HSE06 predicts that LiCsBrCl [P4/nmm] has a theoretical band gap of 6.21 eV.
r2SCANh gives Tl3TaO4 [P63] a theoretical band gap of 3.72 eV.
Experimentally, InS (orthorhombic, Pnnm) has a band gap of 1.9 eV. rev-vdW-DF2 predicts that InS [P63/mmc] has a theoretical band gap of 0.55 eV.
r2SCAN predicts that In4GeSb2Te [I-42m] (remark: without spin-orbit coupling) has a theoretical band gap of 0.05 eV.
r2SCAN+rVV10 predicts that CdHgAsBr [Pmma] has a theoretical band gap of 1.53 eV.
HSE06 gives ZrZn2O4 [P4322] a theoretical band gap of 4.66 eV.
HSE06 predicts that Bi2Ba4O [I4mm] has a theoretical band gap of 1.07 eV.
r2SCAN+U predicts that NaMnC2O6 [P-1] has a theoretical band gap of 1.53 eV.
PBE0 gives In2SiO5 [C2/c] a theoretical band gap of 4.24 eV.
Experimentally, GeSe (Pnma) has a band gap of 1.08 eV (indirect). HSE06 gives GeSe [Cmcm] a theoretical band gap of 0.00 eV.
r2SCAN predicts that TiNiSi-type NiMnSi has a theoretical band gap of 0.00 eV.
r2SCAN predicts that MoHfP [P-62m] has a theoretical band gap of 0.00 eV.
HSE06 predicts that AlYCO [P63mc] has a theoretical band gap of 2.23 eV.
HSE06 predicts that BaGeTeO6 [P312] has a theoretical band gap of 5.12 eV.
HSE06 predicts that InLa2Te [Fm-3m] has a theoretical band gap of 0.00 eV.
Measurements on HgYCsSe3 (Cmcm) find a band gap of 2.54 eV (single crystal, (001) face, single-crystal optical absorption). HSE06 predicts that HgYCsSe3 [Cmcm] has a theoretical band gap of 2.33 eV.